Simulation summary

Compound & Space group & System & measured & Method & Mean atomic volume [A^3/atom] \\
\hline
CaZnFe4O8 (calcium zinc iron oxide) & R3m & uniaxial [1-100] strain of -1.5% & - & rigid-ion Morse (force field) & 10.8 \\
Mn3AgZn4 & Cmmm & - & - & SevenNet-l3i5 (machine-learned potential) & 14.4 \\
ZrTi2VSi8 (zirconium titanium vanadium silicide) & Pmm2 & - & - & DFT-PBEsol & 14.2 \\
Li2Pt7Pd7 & Cm & - & - & PET-OMat-S (machine-learned potential) & 15.0 \\
BaSc2ZrO6 (barium scandium zirconium oxide) & P2_1/c & - & - & MACE-MPA-0 (machine-learned potential) & 15.8 \\
intermetallic IrCu5 & R-3m & under an applied pressure of 6 GPa & - & DFT-PBEsol & 12.5 \\
InGa3Se4 & P3m1 & -2% biaxial strain in the (0001) plane & - & PBE+D3(BJ) & 24.9 \\
SnWO5 & I4mm & at 15 GPa & - & DFT-PBEsol & 16.0 \\
LuGaAlN3 (lutetium gallium aluminum nitride) & Imm2 & - & - & MACE-MPA-0 (machine-learned potential) & 10.6 \\
α-GeTe & R3m & -2.4% biaxial strain in the (0001) plane & unstrained GeTe (Fm-3m): volume 27.16 Å³/atom (diffraction) & DFT-r2SCAN & 27.4 \\
CuSiC & F-43m & - & - & DFT-PBEsol & 11.7 \\
NiAl3 (nickel trialuminide) & R-3m & - & - & DFT-r2SCAN & 14.1 \\
IrAl & P63/mmc & - & - & DFT-PBE & 16.0 \\
HfSi3C4 & P-4m2 & - & - & GFN1-xTB (tight binding) & 12.5 \\
PbSnO3 (lead metastannate) & Pm-3m & under an applied pressure of 10 GPa & PbSnO3 (Fd-3m) at ambient pressure: volume 15.39 Å³/atom (diffraction) & DFT-PBEsol & 12.8 \\
h-boron nitride & - & - & volume 9.04 Å³/atom (diffraction) & rev-vdW-DF2 & 9.0 \\
VMoN2 (vanadium molybdenum nitride) & P6_3/mmc & P-3m1 ordered phase, 25% dissimilar pairs & - & DFT-PBE & 9.5 \\
MgZnSSe & Pmm2 & +1% uniaxial strain along [001] & - & DFT-PBE & 23.4 \\
Ba2AuInCl8 & P4mm & - & - & PBE+D3(BJ) & 29.0 \\
Cd2ZnS2Se & Imm2 & - & - & DFT-PBEsol & 23.9 \\
Sb4S3Te3 & C2/m & uniaxial [001] strain of -2.4% & - & SevenNet-0+D3(BJ) (machine-learned potential) & 28.0 \\
B2NSb & Cm & - & - & DFT (LDA) & 12.2 \\
W2Zr2S3Se5 & P3m1 & - & - & vdW-DF-cx & 21.5 \\
intermetallic NiAl5 & Amm2 & - & - & DFT-PBEsol & 14.7 \\